DFT results

formula & space group & system & functional & remark & result & measured \\
\hline
PtCu$_2$NiSi$_4$ & Pm & - & PBE & - & volume 13.8 A^3/atom & - \\
Zn$_4$SO$_7$ & F-43m & - & LDA & - & VRH Poisson's ratio 0.394; v$_L$ (polycrystal) 6.316 km s⁻¹; polycrystalline transverse sound velocity 2.643 km s⁻¹; elastic-constant Debye temperature T$_D$ 397.9 K & - \\
HfTiN2 & P-6m2 & - & r2SCAN & doubtful & avg. Fermi velocity v$_F$ 4.207 10⁵ m/s & - \\
ZrN & P6$_3$/mmc & - & r2SCAN & - & unit cell dimension a 3.187 angstrom; cell parameter along the c axis 5.488 angstrom; mass density 7.240 g cm⁻³; mean distance to the closest neighbouring atom 2.295 angstrom & ZrN (Fm-3m): density 7.18 g/cm³ \\
KLaHf2O6 & P4/mmm & - & PBE0@PBE & - & calculated E$_g$ 5.95 eV & - \\
Zn$_6$S$_5$Te & P3m1 & - & revPBE & - & volume 22.7 A^3/atom & - \\
tetragonal Sr$_2$MgWO$_6$ & - & +1% uniaxial strain along [001] & LDA & - & calculated min. direct gap 3.063 eV & unstrained Sr2MgWO6 (I4/m): optical gap 3.6 eV (at room temperature, from the onset of optical absorption) \\
YInN$_2$ & P4/mmm & +2% uniaxial strain along [110] & PET-MAD-S 1.6 (machine-learned potential) & - & E(ε) − E(0) 3.950 meV/atom; axial stress under uniaxial loading (tensile positive) 4.425 GPa & - \\
Li8ZrO6 & R-3 & - & HSE06@PBE & - & calculated min. direct gap 7.232 eV & - \\
ZrO$_2$ & P4$_2$/nmc & +2% biaxial strain in the (001) plane, other dimensions held & PBE & - & E(ε) − E(0) 14.49 meV/atom; mean biaxial stress (tension positive) 10.07 GPa & - \\
ordered Hg$_{0.25}$Mg$_{0.75}$S & Pm & at 4.5 GPa & PBEsol & - & effective mass of electrons 0.23 mₑ & - \\
TaNb3P4 & Pmm2 & -1.2% biaxial strain in the (010) plane & r2SCAN & - & longest center-to-vertex distance in the Ta coordination polyhedron 2.532 angstrom; lattice strain perpendicular to the (010) planes 0.961 % & - \\
Cd$_2$InSbO$_2$ & I4/mmm & - & PBEsol & - & calculated E$_g$ 0.00 eV & - \\
CaH$_{12}$O$_6$Br$_2$ & P321 & +1% uniaxial strain along [0001], other dimensions held & HSE06@PBE & - & calculated E$_g$ 5.50 eV & - \\
In$_2$GaAlN$_4$ & Pm & - & PET-OMat-S (machine-learned potential) & without LO-TO splitting & highest-frequency Γ mode without LO–TO splitting 677 cm^-1 & - \\
Cu$_2$O & Pn-3m & +2.4% biaxial strain in the (111) plane & GW (G0W0@LDA) & - & calculated min. direct gap 1.235 eV & unstrained Cu2O (cuprite, Pn-3m): band gap 2.1 eV \\